Computed values

Compound; Symmetry; Case; experiment; Functional; Remark; Result
Ti2Ag; I4/mmm; +2% uniaxial strain along [100]; unstrained Ti2Ag (MoSi2 type (C11b), I4/mmm): c = 11.85 Å; r²SCAN; -; "cell parameter along the c axis 11.63 angstrom; mass density 6.553 g/cm³; nearest-neighbor distance averaged over all atoms 2.829 angstrom; distance from titanium to the closest atom in its first coordination shell 2.794 angstrom; largest Ti–ligand distance in the first coordination shell 3.001 angstrom; average transverse strain -0.639 %"
TiMn2Ga; Fm-3m; -; -; OFR2; doubtful; net magnetization 0.74 μB per atom
K3Ag3Bi2; #166; -; -; DD-r2SCANH+SOC; -; calculated band gap Eg 1.46 eV
Be2F3I; #8; -; -; LDA; -; effective mass of electrons 0.45 m₀
In5P3As2; C2; -; -; GFN1-xTB (tight binding); -; lowest q = 0 optical phonon frequency ν_opt (minus sign if imaginary) 50.68 cm^-1
Na2LiPO4; I-42m; -; -; GGA-PBEsol; -; static εr 6.4
LaSc2NS2; #164; -; -; mBEEF; -; N(E) within ~0.2 eV of EF 0.341 states/eV per atom
Ti3Mo3SnGe; #146; -; -; GGA-PBEsol; doubtful; "phonon-limited in-plane resistivity ρab at 300 K 172.4 μΩ-cm; ρc (phonon-limited, 300 K) 160.6 μΩ-cm; λe-ph 0.787; mean free path of electrons at 300 K 1.145 nm"
Cs2Cd3Zr2S8; #2; -; -; MACE-MPA-0+D3(BJ) (machine-learned potential); -; "shear modulus (VRH average) 8.45 GPa; E_VRH 22.00 GPa; ν_VRH 0.301; aggregate compressional wave velocity VP 2.747 km/s; isotropic aggregate VS 1.465 km/s; θD from the mean sound velocity 158.1 K"
BaMnGa2Ge; P4/mmm; +1.2% biaxial strain in the (100) plane; -; r²SCAN; -; "N(E) within ~0.2 eV of EF 0.410 states/eV per atom; total energy per atom referenced to zero strain 3.931 meV per atom; average of the two in-plane principal stresses (tension taken as positive) 2.431 GPa"
Sn2TiO4; P-3m1; -; Sn2TiO4 (P42/mbc): band gap 1.5 eV (powder, surface photovoltage spectroscopy); CAM-B3LYP; -; calculated band gap Eg 5.24 eV
TiSi3O8; #47; -; -; GGA-PBEsol; without LO-TO splitting; highest Γ-point phonon frequency 917 cm^-1
Sn3Ge2CPb2; #160; -; -; GGA-PBEsol; -; "mass density 6.740 g/cm³; nearest-neighbor distance averaged over all atoms 2.479 angstrom; length of lattice vector a 4.277 angstrom; cell parameter along the c axis 43.28 angstrom; avg. distance from Ge to its 4 NNs 2.585 angstrom; avg. distance from C to its 4 NNs 2.394 angstrom"
BaSrCu2Zn2; #164; -; -; GGA-PBEsol; -; "lowest q = 0 optical phonon frequency ν_opt (minus sign if imaginary) 62.09 cm^-1; phonon-limited in-plane resistivity ρab at 300 K 14.98 μΩ-cm; ρc (phonon-limited, 300 K) 34.80 μΩ-cm; λe-ph 0.337; mean free path of electrons at 300 K 9.398 nm"
LaScPd2; #123; -; -; rev-vdW-DF2; doubtful: it includes the strain energy of another functional's geometry; heat of formation -0.81 eV atom⁻¹
Hf2TiVN2; #6; -; -; revTPSS; -; N(E) within ~0.2 eV of EF 0.462 states/eV per atom
Zr2AlN; #160; -; -; GGA-PBEsol; -; "in-plane ρλ product 14.95 10⁻¹⁶ Ω m²; ρλ product along [001] 21.27 10⁻¹⁶ Ω m²"
CaMg3Ta2N6; P1; -; -; HISS+SOC; -; calculated lowest direct band-gap energy E_dir 4.800 eV
ordered Ge0.5Si3.5C; #160; -2% biaxial strain in the (0001) plane; -; PET-MAD-S 1.6 (machine-learned potential); -; lowest q = 0 optical phonon frequency ν_opt (minus sign if imaginary) 80.92 cm^-1
CdIn4P4Se; #160; -; -; optB86b-vdW; -; volume 26.5 A^3/atom
SrZnO2; Pnma; at 4 GPa; SrZnO2 (Pnma) at ambient pressure: volume 13.90 Å³/atom (diffraction); GGA-PBEsol; -; volume 13.0 A^3/atom
TiV2TaC4; #25; -; -; PET-OMAD-S (machine-learned potential); -; heat of formation -0.67 eV atom⁻¹
CuPd2In3; #164; -; -; r2SCAN+rVV10; -; calculated band gap Eg 0.00 eV
V2TiMoS8; #25; -; -; r2SCAN+D3(BJ); -; heat of formation -1.14 eV atom⁻¹